Simulation summary

| formula | symmetry | case | theory | result | experiment |
|---|---|---|---|---|---|
| Si₃VZr₄ | I4/mcm, No. 140 | - | DFT-PBE | atomic volume 17.7 Å^3/atom | - |
| CoFe₂O₄ | P4₁22, No. 91 | transition: Curie | r2SCAN+U fit to orders, Monte Carlo | Curie temperature from energy mapping 720 K | CoFe2O4 (Fd-3m): Curie temperature = 793 K (bulk) |
| ordered CuGa₀.₅Al₀.₅Se₂ | P4̄2c, No. 112 | - | hybrid DFT (HSE06) | computed E_gap 1.64 eV | CuGa0.5Al0.5Se2 (alloy): band gap = 2.21 eV (single crystal, 10 K, from A exciton series, wavelength-modulated reflectivity) |
| Rb2Mn2Co2H13 | Imm2 | - | DFT (r2SCAN) | maximum magnetic moment on an individual atom 3.08 Bohr magnetons; μ_0M 0.60 T; Fermi-level spin polarization magnitude 100 %; E(lowest non-FM order) − E(FM) 38 meV per magnetic atom | - |
| MnFeRe2O8 | P-1 | - | r2SCAN+U | E_f -1.82 eV/atom | - |
| Cl₆K₃Lu | P2₁/c, No. 14 | - | DFT-PBE | atomic volume 30.7 Å^3/atom | - |
| Sc3ZrP4 | C2/m | - | DFT (r2SCAN) | atomic volume 18.6 Å^3/atom | - |
| Re₂TiV | Fm3̄m, No. 225 | - | DFT (r2SCAN) | shear modulus μ 119 GPa; Young's modulus 312 GPa | - |
| CaAg2GeS4 | I222 | - | DFT (r2SCAN) | computed direct band gap 0.90 eV | - |
| Tm3Sc4S8 | R-3m | - | DFT-PBE | ρ 5.24 g/cc; E_hull (compound itself excluded from the hull) -12 meV/atom; Fermi-level density of states 0.40 per eV per atom | - |
| As | P3̄m1, No. 164 | - | r2SCAN+rVV10 | atomic volume 23.8 Å^3/atom | As (R-3m): volume = 21.53 Å³/atom (diffraction) |
| BaH₂O₂ | I4mm, No. 107 | - | r2SCAN+rVV10 | atomic volume 13.5 Å^3/atom | BaH2O2 (P21/c): volume = 12.54 Å³/atom (295 K, diffraction) |
| FeIr₃Mn₅Os | I4₁md, No. 109 | - | DFT (r2SCAN) | maximum magnetic moment on an individual atom 3.60 Bohr magnetons; μ_0M 0.00 T; Fermi-level spin polarization magnitude 0.0 %; E(lowest non-FM order) − E(FM) -306.3 meV per magnetic atom | - |
| LiFe2Cl6 | Fdd2 | - | r2SCAN+rVV10 | maximum magnetic moment on an individual atom 3.80 Bohr magnetons; μ_0M 0.00 T; E(lowest non-FM order) − E(FM) -3 meV per magnetic atom | - |
| Cr₂MgO₆Ti | R3, No. 146 | - | r2SCAN+U | maximum magnetic moment on an individual atom 2.46 Bohr magnetons; μ_0M 0.70 T; E(lowest non-FM order) − E(FM) 2 meV per magnetic atom | - |
| F₁₀Mn₃Ni₂ | C2/m, No. 12 | - | r2SCAN+U | E_f -2.69 eV/atom | - |
| FeBe4Zn | F-43m | - | DFT (r2SCAN) | maximum magnetic moment on an individual atom 2.41 Bohr magnetons; μ_0M 0.00 T; Fermi-level spin polarization magnitude 0.0 %; E(lowest non-FM order) − E(FM) -63.5 meV per magnetic atom | - |
| Sc3TiNi2 | Fd-3m | - | DFT (r2SCAN) | E_f -0.36 eV/atom | - |
| Ge₂La₅N₂Y | P4mm, No. 99 | - | DFT (r2SCAN) | net magnetic moment μ 0.34 μB/atom | - |
| As₂CsMn₂ | I4/mmm, No. 139 | - | DFT (r2SCAN) | E_f -0.62 eV/atom | - |
| Cs₂Li₂O₄Si | P1̄, No. 2 | - | DFT (r2SCAN) | ρ 4.30 g/cc; E_hull (compound itself excluded from the hull) -24 meV/atom; E_coh per atom 4.66 eV/atom | - |
| CaMg4CdN4 | P-3m1 | - | r2SCAN+rVV10 | net magnetic moment μ 0.00 μB/atom | - |
| AuCs₂F₆Rb | I4/mmm, No. 139 | - | r2SCAN+rVV10 | atomic volume 21.4 Å^3/atom | - |
| CdCu₂Zr | Fm3̄m, No. 225 | - | DFT (r2SCAN) | bulk modulus K 127 GPa | - |